Task: estimate the WC result for Ba3SrGe2S8 (Pm).
Answer: calculated lowest direct bandgap 2.111 eV

Q: What does PET-MAD-S 1.6 (machine-learned potential) give for Hg2Mg2S3Se (Pmm2)?
A: The lowest optical phonon frequency at Γ (imaginary shown as negative) is 26.11 cm^-1.

Q: What does HSE give for A15 Nb3Sn (Pm-3n) (+1.6% uniaxial strain along [001])?
A: The calculated band gap is 0.00 eV.
As measured, unstrained Nb3Sn (A15, Pm-3n) has a band gap of 0 eV (a metal, no gap).

Task: estimate the GW (G0W0@HSE06) result for B4PBiSb2 (R3m).
Answer: calculated band gap 0.92 eV

Q: What does GW (G0W0@PBE) give for K2NaN9 (C2/m)?
A: The calculated band gap is 6.92 eV.

Q: What does HSE give for zincblende MgTe (+0.8% biaxial strain in the (001) plane)?
A: The calculated lowest direct bandgap is 3.201 eV.
Experiment gives unstrained MgTe (F-43m) a band gap of 3.5 eV (quoted in the Experimental column of Table 1).

Task: estimate the PET-MAD-S 1.6 (machine-learned potential) result for Sc2InN3 (Immm).
Answer: Tr(κL)/3 at 300 K 15.18 W m-1 K-1 and average lattice thermal conductivity of the isotopically pure crystal at 300 K 15.20 W m-1 K-1

Task: estimate the r²SCAN result for MgLaCuGa2 (I-4m2).
Answer: average volume per atom 20.4 A^3/atom

Q: What does HSE give for WRh3 (Pm-3m)?
A: The calculated band gap is 0.00 eV.

Task: estimate the PET-OMAD-S+D3(BJ) (machine-learned potential) result for Cd2Zn2S3Te (R3m).
Answer: second-order elastic constant C44 13.32 GPa, Voigt-Reuss-Hill Poisson ratio ν_VRH 0.367, polycrystalline longitudinal elastic wave velocity vl 4.094 km/s, transverse sound velocity vt of the polycrystalline aggregate 1.875 km/s and Debye temperature (elastic) 220.9 K

Q: What does HSE give for Cu2SiS3 (Cmc21) (-2% biaxial strain in the (001) plane)?
A: The calculated band gap is 2.34 eV.
Experiment gives unstrained Cu2SiS3 (phase not stated) a band gap of 2.56 eV.

Q: What does HSE12s give for ZnCu2 (Fd-3m)?
A: The calculated band gap is 0.00 eV.

Q: What does LDA give for LaY2Si6 (R-3m)?
A: The average volume per atom is 19.0 A^3/atom.

Task: estimate the r²SCAN result for Cu2SnGeAs4 (I-4).
Answer: average volume per atom 22.5 A^3/atom

Q: What does r²SCAN give for Ba2Sr2O3 (Cmm2)?
A: The average volume per atom is 29.0 A^3/atom.

Task: estimate the r²SCAN result for TaNb6Pd (I4/mmm).
Answer: unit-cell edge length a 4.639 Å, unit-cell parameter c 13.09 Å, calculated density 9.956 g/cm^3 and average nearest-neighbour interatomic distance 2.807 Å